DFT results

* CSiTa2 [R-3m, rhombohedral]: DFT (LDA) electronic density of states near the Fermi level (within about 0.2 eV) 0.655 states/eV per atom, ⟨v_F⟩ 5.212 10⁵ m/s
* fcc elemental iron [Fm-3m, cubic]: DFT-PBE (remark: not the ground state) electronic density of states near the Fermi level (within about 0.2 eV) 1.479 states/eV per atom, ⟨v_F⟩ 3.750 10⁵ m/s, spin polarisation of the electronic states near the Fermi level 15.54 %, VRH shear modulus G 138.7 GPa, E_VRH 340.9 GPa, elastic stiffness constant C11 333.7 GPa [expt.: Young's modulus 120 GPa (austenite (fcc), 1185 K, dynamic technique), C11 154 GPa (γ (fcc), single crystal, 1428 K, adiabatic, approximate); Fe (Im-3m): shear modulus 78 GPa (polycrystal, 300 K)]